γ-CaCl2·4H2O: theory against experiment

### Volume
| source | value | notes |
|---|---|---|
| r2SCAN+rVV10 | 12.1 Å³/atom | calculated |
| lab | 13.04 Å³/atom | diffraction |
| lab | 11.77 Å³/atom | diffraction |